Computed values

With GGA-PBE, we obtain for Ag5Cl3I2 (space group Immm) a theoretical bandgap energy of 0.79 eV. Calculations on a (111) slab of Ag3Mg (about 7 Å thick, with Ti for the outermost Mg) with GGA-PBEsol yield a theoretical bandgap energy of 0.00 eV. With HSE06@PBE, we obtain for the (010) surface plane of Al2In2BAs5 (space group Cm) (6.0 Å film) a theoretical bandgap energy of 0.82 eV. Calculations on Mg3CdO4 (space group C2/m) with PBE0@PBE yield a theoretical bandgap energy of 4.44 eV. With HSE06@PBE, we obtain for SnZn4GeSi2N8 (space group P1) a theoretical bandgap energy of 3.25 eV. Calculations on PdTeSe (space group P213) with HSEsol yield a theoretical bandgap energy of 0.00 eV. With r²SCAN, we obtain for the (110) surface plane of Sc3Y2N5 (space group I4/mmm) (4.7 Å film) a theoretical bandgap energy of 0.86 eV. Calculations on SnSi3 (space group I-42d) with r²SCAN yield a theoretical bandgap energy of 0.00 eV. With GGA-PBEsol, we obtain for Ga2In2AsP3 (space group Fmm2) a theoretical bandgap energy of 0.60 eV. With revPBE, we obtain for AlScIn2N4 (space group P2/m) a theoretical bandgap energy of 0.78 eV. With GGA-PBEsol, we obtain for NiCu5 (space group C2/m) a theoretical bandgap energy of 0.00 eV. Calculations on the (11-20) surface plane of MgGeN2 (space group R-3m) (8.9 Å film) with HSE06@PBE yield a theoretical bandgap energy of 1.77 eV. Experimentally, MgGeN2 (Pna21) has a band gap of 4.28 eV (film, optical transmittance). Calculations on the (100) surface of β-Ga2O3 (space group C2/m) (17.7 Å film) with HSE06@PBE yield a theoretical bandgap energy of 4.21 eV. Measurements on bulk Ga2O3 (β, C2/m) find an optical gap of 4.7 eV (single crystal, (100) face, UV transmission). With HSE, we obtain for a (100) slab of AgThPO (about 8 Å thick (on the ordered crystal's own axes), with Hf for the outermost Th) a theoretical bandgap energy of 0.81 eV. With HSE06@PBE, we obtain for the (100) surface plane of GeSi5 (space group Imm2) (5.8 Å film, hydrogen-capped) a theoretical bandgap energy of 2.19 eV. With revTPSS, we obtain for ordered Si1.5Ge1.5N4 (space group C2) a theoretical bandgap energy of 3.06 eV.